Calculated properties

Crystal & Space group & System & Method & Remark & Result & expt. \\
\hline
Sn$_8$BeLa$_{16}$Ca$_7$O$_{48}$ & P1, No. 1 & - & r2SCAN meta-GGA & - & magnetic moment per atom 0.00 μB per atom & - \\
tetragonal Mo$_2$B & I4/mcm, No. 140 & - & r2SCAN meta-GGA & - & density 9.24 g/cc; energy relative to the most stable decomposition products 21 meV/atom; cohesive energy 6.13 eV per atom; DOS at E$_F$ 0.66 per eV per atom & density 9.3 g/cm³ \\
Zn$_3$P$_2$S$_8$(111) & P-4n2, No. 118 & - & r2SCAN meta-GGA & - & specific surface energy 0.30 J/m2 & - \\
TiZr$_2$N$_4$ & Pnma, No. 62 & - & r2SCAN meta-GGA & - & enthalpy of formation -1.72 eV per atom & - \\
Pd$_4$B & Pm-3m, No. 221 & - & r2SCAN meta-GGA & - & magnetic moment per atom 0.00 μB per atom & - \\
PtIrNbTiB$_5$(0001) & P-3m1, No. 164 & - & r2SCAN meta-GGA & - & specific surface energy 2.51 J/m2 & - \\
TiAu3 & I4/mmm & - & r2SCAN meta-GGA & - & calculated bandgap energy 0.00 eV & - \\
CsSi$_3$BP$_4$ & C2/m, No. 12 & - & vdW-DF-cx & - & magnetic moment per atom 0.00 μB per atom & - \\
Zr$_2$Sc$_2$NaC$_3$Cl$_2$ & R-3m, No. 166 & - & r2SCAN+rVV10 & - & cell volume per atom 15.2 Å³ per atom & - \\
Al$_2$BeSi$_{34}$C$_{36}$ & Cm, No. 8 & start: r²SCAN & GW (G0W0@r2SCAN) & - & calculated bandgap energy 3.20 eV & - \\
CsLiB2C14 & P-6m2 & (0001) surface & r2SCAN meta-GGA & may be polar & specific surface energy 0.51 J/m2 & - \\
AlFeHf & Cmcm, No. 63 & - & r2SCAN meta-GGA & - & cell volume per atom 15.7 Å³ per atom & - \\
hexagonal ReB$_2$ & - & - & r2SCAN meta-GGA & - & density 12.68 g/cc; energy relative to the most stable decomposition products -92 meV/atom; cohesive energy 7.03 eV per atom; DOS at E$_F$ 0.20 per eV per atom & density 12.7 g/cm³ \\
SrCa2SiO5 & P-4c2 & - & r2SCAN meta-GGA & - & magnetic moment per atom 0.00 μB per atom & - \\
InNi$_4$Y & Cmmm, No. 65 & - & r2SCAN meta-GGA & - & cell volume per atom 15.0 Å³ per atom & - \\
NdEuNi4 & F-43m & interstitial H & r2SCAN meta-GGA & 4f moments left out & H–host binding energy for a single guest atom 0.36 eV; relaxation volume Ω$_{rel}$ of an interstitial hydrogen atom 4.8 Å³; change in total magnetic moment of the cell on adding one H atom 0.40 μ_B & - \\
Y$_2$BaTe$_4$ & I-42d, No. 122 & - & r2SCAN+rVV10 & - & cell volume per atom 35.6 Å³ per atom & Y2BaTe4 (Pnma): volume 34.95 Å³/atom (diffraction) \\
zinc-blende AlP & F-43m & - & G0W0 with the Wannier-Mott model (from r2SCAN) & estimated for the indirect exciton, with the direct one at 4.43 eV, and with the binding by the Wannier-Mott model & calculated optical energy gap from BSE on top of G0W0 2.62 eV & band gap 2.43 eV \\
In$_2$Na$_4$Te$_3$(01-18) & R-3m, No. 166 & - & r2SCAN+rVV10 & - & specific surface energy 0.32 J/m2 & - \\
ZnI2 & P1 & - & r2SCAN meta-GGA & - & compression modulus 11 GPa & - \\
Ir$_2$As$_2$TeSe & P2$_1$, No. 4 & - & r2SCAN+rVV10 & - & cell volume per atom 18.7 Å³ per atom & - \\
LiTi2N3 & P-3m1 & - & r2SCAN meta-GGA & - & enthalpy of formation -1.60 eV per atom & - \\
CF & P6$_3$mc, No. 186 & - & GW (G0W0@r2SCAN) & - & calculated bandgap energy 6.41 eV & CF (fluorographene): optical gap 3.8 eV (298 K, sheets dispersed in acetone, band-to-band emission peak, photoluminescence) \\
Al$_3$Mg$_5$CaK$_3$P$_8$ & P1, No. 1 & - & derived from HSE06, and from the study of doping limits (r2SCAN, against HSE06's band edges) & - & separation of the n-type and p-type Fermi-level pinning energies 0.85 eV & - \\